Computed values

We ran HSE06+D3 on α-elemental nitrogen (Pa$\bar{3}$, cubic) (input structure: Pa-3) and found that its theoretical band gap E$_g$ is 9.57 eV. Experiment gives N2 (Pa-3) an optical gap of 8.5 eV (film, 6 K, VUV absorption).